- LuAu2 in I4/mmm, on the lattice of ScAu2: PBE density of states within about 0.2 eV of the Fermi level 0.310 states/eV per atom, mean Fermi velocity 7.294 10⁵ m/s
- cubic perovskite cesium cadmium fluoride: PBE bulk modulus 53 GPa; vs observed: bulk modulus 63.31 GPa (perovskite (cubic), 298 K, adiabatic, ultrasonic pulse)
- monoclinic ordered Cd$_{0.5}$Hg$_{0.5}$S in Cm: PET-OMAD-S (machine-learned potential) energy of formation -0.41 eV/atom
- CaCAs2 in R-3m: SevenNet-l3i5 (machine-learned potential) (remark: doubtful: it relaxed to a cell whose proportions differ from the given one's by over 8%) volume 30.3 Å³/atom
- C15 HfW$_{2}$ in Fd-3m: r2SCAN electron-phonon coupling constant λ 0.197, electrons' mean free path at 300 K 17.55 nm
- hexagonal Au$_{2}$BiSn in P-6m2: MACE-MPA-0 (machine-learned potential) energy of formation -0.12 eV/atom
- ZnSe (zinc selenide): PBE shear modulus (Hill average) 27.04 GPa, Young's modulus (Hill average) 70.00 GPa, elastic constant C11 79.52 GPa, elastic constant C12 45.32 GPa, elastic constant C44 36.77 GPa; vs observed: shear modulus 29.1 GPa, Young's modulus 67 GPa (polycrystal, standard CVD), C11 90 GPa (zincblende, 298 K), C12 48.81 GPa (cubic, single crystal, 298 K, constant E), C44 39.84 GPa (cubic, single crystal, 300 K, ultrasonic)
- delafossite copper gallium oxide: PET-OMat-S (machine-learned potential) mean lattice thermal conductivity at 300 K 18.27 W/(m K), lattice thermal conductivity across the c axis at 300 K 13.18 W/(m K), lattice thermal conductivity along the c axis at 300 K 28.45 W/(m K), mean lattice thermal conductivity at 300 K with a single isotope of each element 18.53 W/(m K)
- trigonal Al$_{2}$Ni in P-3m1: r2SCAN density of states within about 0.2 eV of the Fermi level 0.375 states/eV per atom, mean Fermi velocity 6.242 10⁵ m/s
- tetragonal AlBN$_{2}$ in P-4m2: PET-OMAD-S (machine-learned potential) (remark: without LO-TO splitting) top optical phonon 920 cm-1
- tetragonal AlGeNa in P4/nmm: revPBE+D3(BJ) (remark: doubtful: it includes the strain energy of another functional's geometry) energy of formation -0.17 eV/atom
- NaN3 in R-3m, +2% uniaxial strain along [11-20]: PBEsol (remark: doubtful: the cells may differ in a second way, such as a distortion that only some of them made, so their differences needn't come from the stated change) hole mass (harmonic mean over directions) 2.479 m_e, energy relative to the unstrained cell 0.185 meV/atom, uniaxial stress, positive in tension 0.310 GPa
- CsAu3S2 in P-3m1: PET-OMat-S (machine-learned potential) volume 33.1 Å³/atom; vs observed: volume 28.11 Å³/atom (diffraction)
- trigonal AlBNP in P3m1, -0.5% uniaxial strain parallel to [11-20]: PET-OMat-S (machine-learned potential) volume 11.6 Å³/atom
- tetragonal Mo$_{5}$Pt$_{2}$Ta in P-4m2: PET-OMat-S (machine-learned potential) elastic constant C44 51.97 GPa, Poisson's ratio (Hill average) 0.358, longitudinal speed of sound in a polycrystal 4.993 km/s, transverse speed of sound in a polycrystal 2.350 km/s, elastic Debye temperature 312.6 K
- cubic BaLi in Pm-3m: PET-OMAD-S (machine-learned potential) transverse speed of sound in a polycrystal 1.461 km/s, elastic Debye temperature 140.3 K